Calculated properties

Measurements on Mn (I-43m) find a volume of 12.21 Å³/atom (298 K, diffraction).
Task: estimate the r2SCAN result for Mn in P63/mmc.
Answer: cell volume per atom 10.4 A^3/atom

Task: estimate the SCAN result for HfTi7S8 in P-6m2 (remark: doubtful: the average over energy may be far from the value at the Fermi level itself, and can even change the other way).
Answer: density of states within about 0.4 eV of the Fermi energy 0.243 states/eV per atom

Task: estimate the vdW-DF-cx result for C<sub>5</sub>H<sub>3</sub>ClN<sub>2</sub>O<sub>2</sub> in P1, no. 1 (at 4 gigapascals).
Answer: calculated direct band gap 2.576 eV

Q: What does MS-B86bl give for alpha-PbO2-type GeO2 in Pbcn (-2% biaxial strain in the (010) plane)?
A: The elastic strain energy is 12.84 meV/atom and the average of the two in-plane principal stresses (tension taken as positive) is -9.132 GPa.

Task: estimate the r2SCAN+D3(BJ) result for C<sub>46</sub>H<sub>44</sub>N<sub>6</sub>Se<sub>2</sub> in P-1, no. 2 (remark: doubtful).
Answer: static relative permittivity 5.9

Task: estimate the SOGGA result for PdTl<sub>6</sub> in P4/mmm, no. 123.
Answer: density of states within about 0.2 eV of the Fermi energy 0.532 states/eV per atom

Q: What does HSE06 give for TaPd2Au in I4/mmm (on the lattice of TaPd2Cu)?
A: The calculated band gap E<sub>g</sub> is 0.00 eV.

Task: estimate the revTPSS result for SrHgAs in P-6m2, no. 187.
Answer: density of states within about 0.2 eV of the Fermi energy 0.656 states/eV per atom and average Fermi velocity 4.886 10⁵ m/s

Task: estimate the HSE06 result for Bi<sub>2</sub>Ge<sub>2</sub>O<sub>7</sub> in C2/m, no. 12.
Answer: absorption edge at α = 10 μm⁻¹ 4.610 eV, reflectivity R(λ = 589 nm) 12.29 %, refractive index at 589 nm 2.079, extinction coefficient at 589 nm 0.000, refractive index at 193 nm 2.430 and extinction coefficient at 193 nm 1.116

When unstrained SiC (4H, P63mc) is measured, the band gap is 3.26 eV (300 K).
Q: What does B1WC give for SiC in P3m1 (+2% uniaxial strain along [1-100])?
A: The calculated band gap E<sub>g</sub> is 2.55 eV.

Q: What does N12 give for Zr<sub>3</sub>TiO in Pm-3m, no. 221?
A: The lowest zone-center optical phonon frequency (negative if imaginary) is 190.7 cm-1.

Q: What does TM give for LuInAl<sub>2</sub>O<sub>6</sub> in P4/mmm, no. 123 (in the LuBiAl<sub>2</sub>O<sub>6</sub> lattice)?
A: The density of states within about 0.2 eV of the Fermi energy is 0.107 states/eV per atom.